Computed values

SOGGA run on wurtzite HgS (P63mc) finished: single-crystal elastic constant C44 = 13.06 GPa, Poisson's ratio (Voigt–Reuss–Hill average) = 0.384, longitudinal acoustic velocity (polycrystalline average) = 3.280 km/s, polycrystalline shear wave velocity = 1.423 km/s, Debye characteristic temperature from elastic data = 163.2 K; vs measured: HgS (cinnabar, P3121): longitudinal speed of sound = 2.4 km/s, transverse speed of sound = 1.27 km/s; HgS (phase not stated): Debye temperature = 152 K (calorimetric, extrapolated to 0 K)
SevenNet-l3i5 (machine-learned potential) run on EuOBr (R-3m) finished: single-crystal elastic constant C44 = 3.50 GPa, Poisson's ratio (Voigt–Reuss–Hill average) = 0.305
PET-OMat-S (machine-learned potential) run on CaInVF6 (P312) finished: single-crystal elastic constant C44 = 9.88 GPa, Poisson's ratio (Voigt–Reuss–Hill average) = 0.324, longitudinal acoustic velocity (polycrystalline average) = 3.641 km/s, polycrystalline shear wave velocity = 1.859 km/s, Debye characteristic temperature from elastic data = 234.1 K
PET-OMAD-S (machine-learned potential) run on VN (I41md) finished: single-crystal elastic constant C44 = 235.1 GPa, Poisson's ratio (Voigt–Reuss–Hill average) = 0.176, longitudinal acoustic velocity (polycrystalline average) = 10.06 km/s, polycrystalline shear wave velocity = 6.309 km/s, Debye characteristic temperature from elastic data = 1021 K; vs measured: VN (Fm-3m): Poisson's ratio = 0.256 (film, VRH average of measured elastic constants); VN (NaCl type, Fm-3m): Debye temperature = 527 K (298 K, diffraction, X-ray Debye-Waller factors)
PET-OMAD-S (machine-learned potential) run on Sr2In (P-62m) finished: single-crystal elastic constant C44 = 15.65 GPa, Poisson's ratio (Voigt–Reuss–Hill average) = 0.277, longitudinal acoustic velocity (polycrystalline average) = 2.964 km/s, polycrystalline shear wave velocity = 1.645 km/s, Debye characteristic temperature from elastic data = 161.3 K
PET-OMAD-S (machine-learned potential) run on CaAl2Sb2 (R-3m) finished: single-crystal elastic constant C44 = 28.88 GPa, Poisson's ratio (Voigt–Reuss–Hill average) = 0.250, longitudinal acoustic velocity (polycrystalline average) = 4.625 km/s, polycrystalline shear wave velocity = 2.671 km/s, Debye characteristic temperature from elastic data = 291.4 K
PET-OMat-S (machine-learned potential) run on Au5Pt (P-62m) finished: single-crystal elastic constant C44 = 20.01 GPa, Poisson's ratio (Voigt–Reuss–Hill average) = 0.438, longitudinal acoustic velocity (polycrystalline average) = 3.091 km/s, polycrystalline shear wave velocity = 1.026 km/s, Debye characteristic temperature from elastic data = 133.7 K
SevenNet-0 (machine-learned potential) run on Ru4Zn3Sn (I4/mmm) finished: single-crystal elastic constant C44 = 42.08 GPa, Poisson's ratio (Voigt–Reuss–Hill average) = 0.404, longitudinal acoustic velocity (polycrystalline average) = 4.706 km/s, polycrystalline shear wave velocity = 1.889 km/s, Debye characteristic temperature from elastic data = 260.0 K
DFT (PBEsol) run on Cd3Be2Se4Te (R3m) finished: single-crystal elastic constant C44 = 16.60 GPa, Poisson's ratio (Voigt–Reuss–Hill average) = 0.346, longitudinal acoustic velocity (polycrystalline average) = 3.809 km/s, polycrystalline shear wave velocity = 1.846 km/s, Debye characteristic temperature from elastic data = 212.5 K
EAM (force field) run on CoAl5 (P4/mmm) finished: single-crystal elastic constant C44 = 38.94 GPa, Poisson's ratio (Voigt–Reuss–Hill average) = 0.319, longitudinal acoustic velocity (polycrystalline average) = 6.087 km/s, polycrystalline shear wave velocity = 3.137 km/s, Debye characteristic temperature from elastic data = 418.1 K
DFT (PBEsol) run on B2 InLa finished: single-crystal elastic constant C44 = 40.92 GPa, Poisson's ratio (Voigt–Reuss–Hill average) = 0.329, longitudinal acoustic velocity (polycrystalline average) = 3.407 km/s, polycrystalline shear wave velocity = 1.718 km/s, Debye characteristic temperature from elastic data = 185.7 K
hybrid DFT (HSE06) run on La2AgGa (Fm-3m) finished: single-crystal elastic constant C44 = 28.13 GPa, Poisson's ratio (Voigt–Reuss–Hill average) = 0.308, longitudinal acoustic velocity (polycrystalline average) = 3.505 km/s, polycrystalline shear wave velocity = 1.847 km/s, Debye characteristic temperature from elastic data = 202.6 K